First-principles data

Task: estimate the r2SCAN-L result for Mo.
Answer: average volume per atom 15.8 A^3/atom
When it is measured, the volume is 15.58 Å³/atom (diffraction).

Q: What does r2SCAN give for Co₅Ti (Cm) ((010) plane strained biaxially by +1.5%, remaining dimensions unchanged) (remark: doubtful)?
A: The average DOS within approximately ±0.2 eV of the Fermi level is 0.942 states/eV per atom, the spin polarization around the Fermi energy is -45.29 % and the largest local spin magnetic moment μ_spin is 1.708 μB.

Q: What does HSE06 give for BiLuO₆Sr₂ (C2/m) (biaxially strained by -0.8% in the (010) plane)?
A: The maximum first-shell bond length around lutetium is 2.196 Å and the lattice strain Δd/d0 of the (010) planes is 0.562 %.

Q: What does LDA give for Mn₂PdTi₃ (P4/mmm)?
A: The average DOS within approximately ±0.2 eV of the Fermi level is 0.467 states/eV per atom.

Q: What does MS0 give for CoPt (P-3m1) (+0.5% biaxial strain in the (0001) plane)?
A: The magnetic moment is 1.13 μB per atom.
In the lab, unstrained CoPt (P4/mmm) shows a saturation moment per atom of 1.2 μB (magnetization).

Task: estimate the SevenNet-l3i5 (machine-learned potential) result for BrHN₂Sr₄ (R3̄m).
Answer: average volume per atom 22.7 A^3/atom

Task: estimate the r2SCAN result for RhRu5 (Cmmm).
Answer: incompressibility 325 GPa

Q: What does r2SCAN give for NpCuSbO (P4/nmm) (+3.6% shear strain between [110] and [001])?
A: The magnetic moment is 0.83 μB per atom.